{"compound": "CdHgSTe", "space_group": "R3m", "system": "Cl at the Te position (Cl_Te), 1 of 7 replaced", "method": "PET-OMat-S (machine-learned potential)", "substitution energy [eV]": -1.28}
{"compound": "Hf₂ZrSe₂S₄", "system": "nanosheet", "method": "PBE", "remark": "doubtful: it includes the strain energy of another functional's geometry", "energy of mixing from Hf2ZrSe6 and Hf2ZrS6 as such sheets [meV/atom]": -0.736}
{"compound": "In₄N₃BrCl₂", "space_group": "Cm", "method": "PBEsol", "formation energy [eV per atom]": -0.14}
{"compound": "InGaSe₂", "system": "nanosheet", "method": "HSE06@PBE", "remark": "doubtful", "electron affinity [eV]": 4.37}
{"compound": "WS2", "space_group": "P63/mmc", "system": "sheet, 3 layers", "measured": "WS2 (R3m): electron affinity = 3.62 eV (film, 1 layer, inverse photoemission with UPS)", "method": "optB88-vdW", "electron affinity [eV]": 4.22}
{"compound": "MgHgSeTe", "space_group": "R3m", "system": "Tl at the Hg position (Tl_Hg), dopant: Tl, 14.3%", "method": "HSEsol", "largest spin moment on one atom [μB]": 0.109}
{"compound": "half-Heusler TaFeSb", "space_group": "F4̄3m", "method": "r2SCAN", "formation energy [eV per atom]": -0.19}
{"compound": "SnGeSb₄Se₈", "space_group": "Cm", "system": "nanosheet, 2L", "method": "PBE+D3(BJ)", "cleavage energy [J/m²]": 0.44}
{"compound": "fcc Cu(001) surface", "system": "thickness t = 3.6 Å", "method": "PBEsol", "mean distance to the nearest neighbour [Å]": 2.468, "distance between the film's outermost nuclei [Å]": 1.699, "shortest distance between two atoms [Å]": 2.468}
{"compound": "InBi", "space_group": "F-43m", "system": "(110) surface, 9.7 Å film", "method": "PBE", "surface energy [J/m²]": 0.25}
{"compound": "GeSi₃", "space_group": "C2/m", "system": "Al at the Ge position (Al_Ge), 1 of 8 replaced", "method": "PBE", "calculated widest gap near the Fermi level [eV]": 0.532, "calculated gap between filled and empty levels [eV]": 0.000}
{"compound": "InGa₂B₃N₃P₃", "space_group": "P31m", "method": "r2SCAN", "electron effective mass [electron masses]": 0.23}
{"compound": "PdCoO₂ delafossite", "system": "Cu at the Pd position (Cu_Pd), dopant: Cu, 25%", "method": "PBE", "density of states within about 0.4 eV of the Fermi level [states/eV per atom]": 0.310}
{"compound": "CuPt-type Ga₂AsSb", "system": "neutral As-on-Ga antisite defect (As_Ga) (next to 1 As and 3 Sb), 28-site supercell, all Δμ = 0 relative to the elemental phases", "method": "revPBE+D3(BJ)", "remark": "doubtful: it includes the strain energy of another functional's geometry", "formation energy [eV]": 1.61}
{"compound": "SrSiN2", "space_group": "Cmce", "method": "PBEsol", "density [g/cm³]": 4.384, "mean distance to the nearest neighbour [Å]": 1.936, "lattice constant a [Å]": 5.490, "lattice constant b [Å]": 11.01, "lattice constant c [Å]": 7.204, "mean distance from Sr to its 6 nearest neighbours [Å]": 2.747}
{"compound": "NbAsP", "system": "film with its surfaces parallel to the (100) planes, thickness t ≈ 8 Å (ordered-cell indices)", "method": "r2SCAN", "work function [eV]": 3.72}
{"compound": "t-Te(0001) surface", "system": "thickness t = 6.0 Å", "measured": "Te (hexagonal, P3121): electron affinity = 4.44 eV", "method": "PBE", "electron affinity [eV]": 5.21}
{"compound": "Bi₂Sb₂S₃Te₃", "space_group": "Cm", "system": "neutral Bi vacancy defect (Vac_Bi) (next to 6 S), 30-atom supercell", "method": "rev-vdW-DF2", "calculated widest gap near the Fermi level [eV]": 0.224, "calculated gap between filled and empty levels [eV]": 0.000}
{"compound": "NiFe", "space_group": "C2/m", "system": "(100) surface, 12.4 Å film", "method": "r2SCAN", "work function [eV]": 4.86}
{"compound": "YAlO₃(112̄0) surface", "space_group": "R3̄c", "system": "thickness t = 8.0 Å", "method": "RPBE", "electron affinity [eV]": 2.15}
{"compound": "Sn2Si4CGe5", "space_group": "P1", "system": "neutral Sn interstitial, 24-atom cell", "method": "r2SCAN", "largest shift of a host atom [Å]": 1.490}
{"compound": "Sc₂GaN₃(001) surface", "space_group": "I4/mmm", "system": "thickness t = 6.6 Å", "method": "r2SCAN", "calculated smallest direct gap [eV]": 1.377}
{"compound": "rock-salt LiCl", "space_group": "Fm-3m", "system": "Ag substituting for Li, 1 in 27", "measured": "undoped LiCl (Fm-3m): band gap = 9.33 eV", "method": "PBE0", "calculated widest gap near the Fermi level [eV]": 6.890, "calculated gap between filled and empty levels [eV]": 6.890}
{"compound": "SiGe", "space_group": "P3m1", "method": "PBEsol", "lattice constant a [Å]": 3.909, "lattice constant c [Å]": 25.66}
{"compound": "YScInN₃", "system": "film with its surfaces parallel to the (010) planes, thickness t ≈ 7 Å (ordered-cell indices)", "method": "SCAN", "electron affinity [eV]": 2.48}
{"compound": "Cd₂TeSe", "space_group": "P4̄m2", "system": "vanadium at the Cd position, 1 of 16 replaced", "method": "PBE", "remark": "doubtful: the moment doesn't fit the electron count, so bands are partly filled on this k-mesh", "net spin moment of the cell [μB]": 2.75, "largest spin moment on one atom [μB]": 2.189}
{"compound": "Bi₃SbSe₂Te₄", "system": "neutral Te-on-Bi antisite defect (Te_Bi) (site 2 of 3) in a sheet, 20-atom supercell", "method": "PBEsol", "remark": "doubtful: the moment doesn't fit the electron count, so bands are partly filled on this k-mesh", "net spin moment of the cell [μB]": 0.551, "largest spin moment on one atom [μB]": 0.071}
{"compound": "NbMn", "system": "film with its surfaces parallel to the (010) planes, roughly 11 Å in thickness, a {110} face of the cubic parent, outermost manganese substituted with iron", "method": "PBE", "work function [eV]": 4.24}
{"compound": "Li₂CrO₃", "space_group": "C2/c", "method": "PBE", "formation energy [eV per atom]": -2.09}
{"compound": "Al4Se3S", "space_group": "P3m1", "system": "neutral S vacancy, 32-atom cell, from the pure elements", "method": "PBEsol+D3(BJ)", "formation energy [eV]": 3.98}
{"compound": "YInAl₂O₆", "space_group": "R32", "method": "PBE", "hole mass (harmonic mean over directions) [m_e]": 0.766}
{"compound": "CaSO4", "space_group": "F-43m", "system": "(110) surface, 9.1 Å film", "method": "PBE", "mean distance to the nearest neighbour [Å]": 1.591, "distance between the film's outermost nuclei [Å]": 8.176, "shortest distance between two atoms [Å]": 1.441}